{"compound": "SrAlH5", "space_group": "P2_12_12_1, no. 19", "method": "r2SCAN", "electronic permittivity by r2SCAN": 4.17}
{"compound": "rhombohedral perovskite lanthanum aluminate", "method": "r2SCAN", "electronic permittivity by r2SCAN": 4.40, "observed": "electronic permittivity 4.51 (perovskite, single crystal, FTIR reflectivity with factorized TO-LO fit)"}
{"compound": "RbNaMgBr2Cl2", "space_group": "Pmc21", "method": "r2SCAN", "electronic permittivity by r2SCAN": 2.74}
{"compound": "SrCaZnP2", "space_group": "Cmc21", "method": "r2SCAN", "electronic permittivity by r2SCAN": 8.17}